AlNdSrO4 (I4mm, tetragonal) by HSE06 hybrid DFT → E_form -3.23 eV/atom
ordered Ga0.25Al0.75N (Pm, monoclinic) by a fit to the RPA's screening (on r2SCAN's bands) → inverse screening length 1.40 Å⁻¹
ReBa2NaO6 (Fm-3m, cubic) by r2SCAN+rVV10 → E_form -2.62 eV/atom
zinc-blende AlP (F-43m) by B3LYP → net spin moment 0.00 μB/atom
Bi7GaGe8Te20 (P3m1) by DFT-LDA → E_form -0.14 eV/atom
Cs2SnSe3 (C2/m), (11-1) surface by r2SCAN+rVV10 (remark: about 0.8 eV more on a face of like energy) → E_vac − E_CBM (semilocal DFT) 2.40 eV, ionization energy (IE) calculated with a semilocal XC functional 4.70 eV
Ni2BaSi2 (Cmcm, orthorhombic) by r2SCAN meta-GGA → net spin moment 0.00 μB/atom
AuPd6Fe (P4/mmm, tetragonal), (112) facet by r2SCAN meta-GGA (remark: on (112), S next to Fe and Pd, H to Pd) → energy barrier for H2S dissociation from the molecularly adsorbed state (r²SCAN) 0.05 eV, H2S dissociation TS energy (r2SCAN) -0.712 eV
Ga3Co2 (P-3m1, trigonal) by r2SCAN meta-GGA → calculated Eg 0.00 eV
BaCs2P2O7 (P21/c, monoclinic), gap: G0W0, wavelength: 589, thickness: 500 by an independent-particle absorption spectrum (r2SCAN+rVV10, shifted to G0W0's gap) → calculated energy of the absorption threshold above the fundamental gap 0.80 eV, n(589 nm) 1.59, birefringence value (Δn) at λ = 589 nm 0.023
suredaite (SnPbS3) by an optimally tuned hybrid with spin-orbit coupling → calculated Eg 1.62 eV; vs experimental value: band gap = 1.05 eV (orthorhombic)
SrBeSbH (P4/nmm) by r2SCAN+rVV10 → mean atomic volume 19.5 A^3/atom
InZn3CuS5 (Cm, monoclinic), (100) facet by r2SCAN meta-GGA (remark: may be polar) → surface energy 0.54 J/m2
Mn6Ni16Si7 (Fm-3m) by r2SCAN meta-GGA → E_form -0.52 eV/atom
Ni12Zr2P7 (P-6, hexagonal) by r2SCAN meta-GGA → crystallographic density Dx 7.42 g/cm^3, formation energy with respect to competing phases 1 meV per atom, cohesion energy 5.11 eV/atom, density of states at the Fermi level 0.35 per eV per atom
BiGaB2O6 (C2, monoclinic) by HSE06 hybrid DFT → E_form -2.06 eV/atom
double perovskite UCaSr2O6 by r2SCAN+rVV10 → crystallographic density Dx 6.05 g/cm^3, formation energy with respect to competing phases -28 meV per atom, cohesion energy 6.36 eV/atom
Gd2Mo2O7 (Fd-3m) by r2SCANh → E_form -2.86 eV/atom
AgNi2La2 (Immm, orthorhombic) by r2SCAN+rVV10 → mean atomic volume 20.8 A^3/atom
MgV4O10 (P-1) by r2SCAN+U → crystallographic density Dx 3.40 g/cm^3, formation energy with respect to competing phases 52 meV per atom
InRe4Hf5 (P4/mmm, tetragonal) by r2SCAN meta-GGA → net spin moment 0.00 μB/atom
ordered Mg0.25Zn0.75O (Pmn21, orthorhombic) by an optimally tuned hybrid with spin-orbit coupling → calculated Eg 4.17 eV; vs experimental value: Mg0.25Zn0.75O (alloy, P63mc): band gap = 3.83 eV (film, optical absorption)
CdBeSi2P4 (I-4, tetragonal) by the study of doping limits (r2SCAN, against HSE06's band edges) → n-type doping limit below the CBM 0.127 eV, p-type doping limit above the VBM 0.35 eV
PbCs2O2 (P-1, triclinic), Au_Pb by the study of a defect (r2SCAN+rVV10, against HSE06's band edges, with one trapped carrier's self-interaction removed) → ΔEf of the defect at midgap under optimal growth conditions for its formation 0.47 eV